Simulation summary

HfSSe in No. 156 | PET-MAD-S 1.6+D3(BJ) (machine-learned potential) | volume: 23.6 Å3/atom
CaMoO₄ in No. 141 | DFT-PBE | volume: 15.4 Å3/atom; vs measured: CaMoO4 (I41/a): volume = 12.98 Å³/atom (diffraction)
CdCo₂Sb₂P₆O₂₄ in No. 148 | PET-OMat-S (machine-learned potential) | volume: 13.0 Å3/atom
NiAgAl2 in R-3m | DFT-PBEsol | volume: 14.2 Å3/atom